DFT results

| Formula | Symmetry | Case | Functional | Computed Eg^dir [eV] | expt. |
|---|---|---|---|---|---|
| wurtzite boron phosphide | - | pressure: 2 GPa | HSE06@PBE | 3.599 | BP (F-43m): smallest direct gap 4.25 eV (film, photo- and electroreflectance) |
| Sc2GaN3 | P-3m1, trigonal | - | GW (G₀W₀@PBE) | 3.021 | - |
| B3 zinc oxide | - | +1% equibiaxial strain in (111) | GW (G₀W₀@PBE) | 1.759 | unstrained ZnO (zinc blende, F-43m): band gap 3.27 eV |
| GaAlN2 | R3m | - | HSE06@PBE | 4.006 | - |
| antifluorite sodium telluride | - | - | GW (G₀W₀@PBE) | 3.501 | - |
| HfPtSi | F-43m, cubic | +1.5% equibiaxial strain in (111) | PBE0@PBE | 3.279 | - |
| YAlN2 | P3m1, trigonal | +3% (0001) biaxial strain, out-of-plane dimension fixed | r²SCAN | 2.333 | - |
| ordered In0.5Al0.5P | P-4m2, tetragonal | +1.6% [110] uniaxial strain | HSE06 | 2.483 | In0.5Al0.5P (alloy, F-43m): smallest direct gap 2.61 eV (film, 6e+17 carriers per cm³, p-type cladding layer in laser structure, photoreflectance) |
| zinc-blende AlAs | F-43m | +1% uniaxial strain along [111], other dimensions held | HSE06@PBE | 2.686 | unstrained AlAs (zinc blende, F-43m): smallest direct gap 3.03 eV (300 K) |
| hexagonal zinc sulfide | - | pressure: 8 GPa | PBE | 2.660 | ZnS (2H, P63mc) at ambient pressure: band gap 3.91 eV (2 K, gap at Gamma) |
| half-Heusler TiPdSn | F-43m | - | GW (G₀W₀@PBE) | 1.548 | - |
| gamma-magnesium orthogermanate | - | +0.75% equibiaxial strain in (001) | HSE06@PBE | 5.055 | Mg2GeO4 (spinel, Fd-3m): optical gap 5.1 eV (film, spectroscopic ellipsometry) |
| defect chalcopyrite zinc thiogallate | - | with the lattice vectors of CdGa2S4 | LDA | 1.954 | - |
| antifluorite sodium sulfide | - | -2% equibiaxial strain in (001) | HSE06@PBE | 3.577 | - |
| CaBe2P2 | P-3m1, trigonal | - | GW (G₀W₀@PBEsol) | 2.498 | - |
| ordered AlP0.25As0.75 | I-42m, tetragonal | - | PBEsol | 1.342 | - |
| Föppl-structure lithium peroxide | - | - | GW (G₀W₀@PBE) | 5.316 | optical gap 3.0 eV (powder, 295 K, UV/Vis diffuse reflectance) |
| zinc-blende aluminum phosphide | - | - | GW (G₀W₀@PBE) | 4.204 | smallest direct gap 3.62 eV |
| ordered AlAs0.5Sb0.5 | P-4m2, tetragonal | pressure: 4 GPa | GW (G₀W₀@PBEsol) | 1.243 | - |
| 1T-tin disulfide | - | -3% equibiaxial strain in (0001) | GW (G₀W₀@PBEsol) | 2.615 | unstrained SnS2 (P-3m1): smallest direct gap 2.88 eV (optical measurement) |
| ordered Cd0.5Hg0.5S | P-4m2, tetragonal | - | HSE06@PBE | 1.187 | - |
| GeC | R-3m | +2.4% biaxial strain in the (0001) plane, other dimensions held | HSE06@PBE | 2.070 | - |
| ZnSe (zinc selenide) | - | +1.6% equibiaxial strain in (001) | HSE06@PBE | 2.221 | ZnSe (F-43m): band gap 2.7 eV (p-type) |
| O3-sodium cobalt oxide | R-3m, rhombohedral | - | PBE | 0.982 | - |
| LiZnPS4 (lithium zinc thiophosphate) | I-4, tetragonal | pressure: 1.5 GPa | PBEsol | 2.972 | - |
| cubic perovskite cesium cadmium fluoride | - | - | PW91 | 4.262 | - |
| GaN (gallium nitride) | - | - | WC | 1.875 | band gap 3.4 eV (hexagonal) |
| cubic lithium antimonide | - | pressure: 4.5 GPa | PBE0@PBE | 4.202 | Li3Sb (Fm-3m): smallest direct gap 3.1 eV (film, optical) |
| rock-salt NaBr | Fm-3m | - | PBEsol | 4.080 | band gap 7.5 eV (NaCl structure, approximate value) |
| Pb2MgWO6 | Fm-3m | - | PBEsol | 2.639 | - |
| ZnTe (zinc telluride) | - | - | HSE06@PBE | 2.202 | band gap 2.39 eV (2 K) |
| ordered AlP0.5As0.5 | P3m1, trigonal | +1.2% equibiaxial strain in (0001) | GLLB-SC | 3.173 | - |